We ran DFT (r2SCAN) on a Si substitutional on P in Al<sub>4</sub>InPAs<sub>4</sub> (space group Cm) (substituted fraction x = 1/5) and found that its lattice constant a is 13.44 Å, its lattice constant b is 4.043 Å, its lattice constant c is 9.929 Å, its mean distance from the doped site to its 4 nearest neighbours is 2.460 Å and its change in volume per atom is 0.506 %.
When O substituting for N (site 1 of 4) in HfZr7N8 (space group P-6m2) (4.17% O) is calculated with DFT (r2SCAN), the lattice constant a is 3.179 Å, the lattice constant c is 21.94 Å, the mean distance from the doped site to its 6 nearest neighbours is 2.326 Å and the change in volume per atom is 0.019 %.
We ran DFT (r2SCAN) on an O substitutional on N (site 2 of 2) in In<sub>6</sub>N<sub>2</sub>P<sub>3</sub>As (space group P3m1) (substituted fraction x = 1/8) and found that its lattice constant a is 4.015 Å, its lattice constant c is 19.60 Å and its change in volume per atom is 1.297 %.
We ran DFT (r2SCAN) on AgCuS (silver copper sulfide) (space group Cmcm) and found that its lattice constant a is 3.930 Å, its lattice constant b is 6.766 Å and its lattice constant c is 8.273 Å. Experimentally, it has a = 4.06, b = 6.66, c = 7.99 Å (diffraction, on the paper's own axes).
We ran DFT (r2SCAN) on a Br substitutional on Cl in VH<sub>4</sub>O<sub>2</sub>Cl<sub>2</sub> (space group C2/m) (substituted fraction x = 1/10) (remark: not the ground state) and found that its lattice constant a is 7.290 Å, its lattice constant b is 8.814 Å, its lattice constant c is 3.647 Å, its mean distance from the doped site to its 2 nearest neighbours is 2.288 Å and its change in volume per atom is 1.521 %.
We ran hybrid DFT (HSE06) on SnF<sub>3</sub> (space group Fm-3m) and found that its lattice constant a is 6.180 Å, its lattice constant c is 8.741 Å, its density is 3.496 g/cm³, its mean distance to the nearest neighbour is 2.032 Å and its mean distance from Sn to its 6 nearest neighbours is 2.185 Å. When it is measured, a = 8.321 Å (γ, ordered ReO3 type, 497 K, neutron powder diffraction).
When Mg4Y3Cu2 (space group C2/m) is calculated with DFT (r2SCAN), the lattice constant a is 15.62 Å, the lattice constant b is 3.578 Å, the lattice constant c is 7.671 Å, the density is 3.821 g/cm³, the mean distance to the nearest neighbour is 2.778 Å and the β of the conventional cell is 95.21 °.
When Ti2AlN (space group R3m) is calculated with DFT (r2SCAN), the lattice constant a is 2.968 Å and the lattice constant c is 20.57 Å.
When Y<sub>2</sub>CF<sub>2</sub> (space group P-3m1) is calculated with hybrid DFT (HSE06), the lattice constant a is 3.652 Å, the lattice constant c is 6.363 Å, the density is 5.146 g/cm³, the mean distance to the nearest neighbour is 2.403 Å and the shortest distance between two atoms is 2.379 Å. Experimentally, it has a = 3.665, c = 6.297 Å (300 K, powder XRD).
We ran DFT (r2SCAN) on a Fe substitutional on Ni in Sn<sub>2</sub>NiMg (space group Cmmm) (substituted fraction x = 1/9) and found that its lattice constant a is 4.579 Å, its lattice constant b is 11.91 Å, its lattice constant c is 3.121 Å, its mean distance from the doped site to its 10 nearest neighbours is 2.798 Å and its change in volume per atom is 0.546 %.
When a W substitutional on Mo in Ru<sub>5</sub>Mo (space group P-6m2) (doped with 25% tungsten) is calculated with DFT (r2SCAN) (remark: doubtful: differences from other cells or methods may come from unequal k-meshes, smearings or other settings), the lattice constant a is 2.722 Å and the lattice constant c is 25.92 Å.
When a Se substitutional on Te (4-fold site) in sylvanite (AgAuTe<sub>4</sub>) (doped with 6.25% selenium) is calculated with DFT (r2SCAN), the lattice constant a is 8.963 Å, the lattice constant b is 4.596 Å, the lattice constant c is 10.18 Å, the mean distance from the doped site to its 4 nearest neighbours is 2.867 Å and the change in volume per atom is -1.162 %.
When Cd5ZnS5Te (space group Cm) is calculated with DFT (r2SCAN), the lattice constant a is 15.46 Å, the lattice constant b is 4.172 Å, the lattice constant c is 9.945 Å and the β of the conventional cell is 105.4 °.
We ran DFT (r2SCAN) on an Al substitutional on Zn in Zn<sub>3</sub>Rh<sub>2</sub>Y (space group P6/mmm) (substituted fraction x = 1/18) and found that its lattice constant a is 5.263 Å, its lattice constant c is 4.133 Å, its mean distance from the doped site to its 8 nearest neighbours is 2.586 Å and its change in volume per atom is 0.194 %.
We ran DFT-PBEsol on Zr substituting for U in UWB4 (space group Cmmm) (1 in 4) and found that its lattice constant a is 7.303 Å, its lattice constant b is 9.314 Å, its lattice constant c is 3.573 Å, its mean distance from the doped site to its 18 nearest neighbours is 2.782 Å and its change in volume per atom is -1.103 %.
We ran DFT (r2SCAN) on Al<sub>3</sub>Ga<sub>4</sub>N<sub>3</sub>P<sub>4</sub> (space group Cm) and found that its lattice constant a is 6.140 Å, its lattice constant b is 3.545 Å and its lattice constant c is 20.58 Å.